Calculated properties

| Compound | Space group | System | Method | Cell volume per atom [A^3/atom] | measured |
|---|---|---|---|---|---|
| cubic BiRuO3 | Pm-3m | - | PBEsol | 12.1 | - |
| cubic perovskite barium metastannate | - | - | PBE | 14.7 | volume = 13.87 Å³/atom (diffraction) |
| monoclinic MgCd2SeTe2 | Cm | uniaxial [010] strain of +3% | MACE-MPA-0+D3(BJ) (machine-learned potential) | 32.3 | - |
| rutile-type PdF2 | P42/mnm | - | MACE-MPA-0 (machine-learned potential) | 14.6 | volume = 13.87 Å³/atom (diffraction) |
| PbSnO3 | P4mm | - | PBE | 14.3 | PbSnO3 (Fd-3m): volume = 15.39 Å³/atom (diffraction) |
| tetragonal ScZn4 | I4/mmm | - | PBEsol | 15.6 | - |
| orthorhombic silicon(IV) oxide | Ima2 | - | PBE | 18.5 | SiO2 (P3221): volume = 12.55 Å³/atom (diffraction) |
| BaPbZrNbO6 | P4mm | at 5 GPa | PET-OMat-S (machine-learned potential) | 14.1 | - |
| monoclinic ordered Ga0.5Al0.5P | Cm | biaxially strained by +0.8% in the (001) plane | PBE | 21.2 | - |
| trigonal ordered Mg0.5Zn0.5O | P3m1 | - | LDA | 11.5 | - |
| tetragonal Ta2Si3C5 | I-4m2 | biaxially strained by +0.8% in the (001) plane | PBEsol | 12.0 | - |
| SnGeSi2O8 | Cmmm | +1.6% biaxial strain in the (001) plane | MACE-MPA-0 (machine-learned potential) | 9.8 | - |
| monoclinic HfNbTi2O8 | Cm | biaxially strained by -0.8% in the (100) plane | SevenNet-l3i5 (machine-learned potential) | 13.3 | - |
| 27R-SiC | R3m | -0.8% uniaxial strain along [1-100] | PET-OMat-S (machine-learned potential) | 10.4 | unstrained SiC (27-layer polytype, R3m): volume = 10.34 Å³/atom (diffraction) |
| Ag | Fm-3m | +1% uniaxial strain along [001] | revPBE+D3(BJ) | 16.6 | unstrained Ag (Fm-3m): volume = 17.05 Å³/atom (293 K, diffraction) |
| monoclinic Li2V3GaO8 | P2/c | - | PBE+U | 10.7 | - |
| orthorhombic ordered Sn0.5Si0.5O2 | Cmmm | biaxially strained by +1.6% in the (001) plane | PBE | 10.4 | - |
| orthorhombic Zr2NbVSi4 | Pmmm | - | PET-OMAD-S (machine-learned potential) | 15.8 | - |
| orthorhombic ordered Hf0.25Ti0.25Zr0.5S2 | C222 | biaxially strained by +1.5% in the (100) plane | PBE | 23.7 | - |
| tetragonal GdCo4B4 | P42/nmc | - | PBE | 9.8 | - |
| hexagonal LiMg | P-6m2 | - | PET-OMat-S (machine-learned potential) | 21.1 | - |
| monoclinic niobium oxide tribromide | C2/m | - | r²SCAN+D3(BJ) | 24.7 | - |
| orthorhombic Hf2Zr2CN3 | Imm2 | - | PET-OMAD-S (machine-learned potential) | 11.8 | - |
| W3MoO12 | I4mm | +2.4% biaxial strain in the (001) plane | SevenNet-l3i5 (machine-learned potential) | 14.9 | - |